1. orthorhombic FeAg5PdCu2 [Fmm2, #42]: EAM (force field) atomic volume 15.3 Å^3/atom
2. orthorhombic BaSr2Pd [Cmcm, #63]: DFT-PBEsol atomic volume 38.9 Å^3/atom
3. TaWN2 [P3m1]: DFT-PBEsol atomic volume 12.2 Å^3/atom
4. cubic CaPtGe [P213, #198]: SevenNet-l3i5 (machine-learned potential) atomic volume 23.0 Å^3/atom [experiment: CaPtGe (Pnma): volume 19.59 Å³/atom (diffraction)]
5. CuHg2BSe2S2 [P1]: PET-MAD-S 1.6+D3(BJ) (machine-learned potential) atomic volume 20.4 Å^3/atom
6. monoclinic SrYAuSe2S [Pm, #6]: PET-OMAD-S (machine-learned potential) atomic volume 24.5 Å^3/atom
7. Ni2InSn3 [Pn-3m]: hybrid DFT (HSE06) atomic volume 19.7 Å^3/atom
8. rhombohedral PtNi3 [R-3m, #166]: MEAM (force field) atomic volume 12.2 Å^3/atom
9. tetragonal MgLi2SiS4 [I-42m, #121]: DFT (LDA) atomic volume 19.1 Å^3/atom
10. FeB-type TiSi [Pnma]: PET-OMAD-S (machine-learned potential) atomic volume 14.5 Å^3/atom
11. tetragonal LaOBr [P4/nmm, #129]: DFT (r2SCAN) atomic volume 21.8 Å^3/atom [experiment: volume 21.07 Å³/atom (diffraction)]
12. triclinic Cu4In4Te3SeS4 [P1, #1]: DFT (r2SCAN) atomic volume 24.8 Å^3/atom